Q: What does DFT-PBEsol give for omeiite (OsAs₂) [Pnnm]?
A: The calculated smallest direct gap is 0.932 eV.

Task: estimate the DFT-HSE06 result for zinc-blende LiI [F-43m].
Answer: calculated band gap 5.16 eV
Experiment gives LiI (NaCl structure, Fm-3m) a band gap of 6.1 eV.

Q: What does DFT-PBEsol give for TiNbC2 [P-3m1]?
A: The lowest optical phonon at the zone centre (negative if imaginary) is 100.6 cm⁻¹, the resistivity from phonons at 300 K (in the basal plane) is 42.31 μΩ cm, the resistivity from phonons at 300 K (along c) is 50.35 μΩ cm, the electron-phonon coupling constant λ is 0.882 and the electrons' mean free path at 300 K is 3.093 nm.

Q: What does PBE+SOC give for NaCl-type scandium antimonide?
A: The volume is 25.7 Å³ per atom.
When it is measured, the volume is 25.14 Å³/atom (diffraction).

Q: What does PET-OMAD-S (machine-learned potential) give for hexagonal NaSnAs [P6₃mc]?
A: The shear modulus (Hill average) is 15.94 GPa, the Young's modulus (Hill average) is 40.15 GPa, the elastic constant C11 is 58.76 GPa, the elastic constant C12 is 16.55 GPa, the elastic constant C13 is 15.88 GPa and the elastic constant C33 is 40.30 GPa.

Q: What does DFT-r2SCAN give for rock-salt scandium mononitride (external pressure of 4 GPa)?
A: The volume is 11.2 Å³ per atom.
Experiment gives ScN (Fm-3m) at ambient pressure a volume of 10.94 Å³/atom (diffraction).

Task: estimate the DFT-PBEsol result for SrCd [Pm-3m].
Answer: resistivity at 300 K 20.2 μΩ cm

Q: What does DFT-PBE give for tetragonal Ru₂GeHf [P4/mmm] (remark: doubtful)?
A: The density of states within about 0.2 eV of the Fermi level is 0.305 states/eV per atom.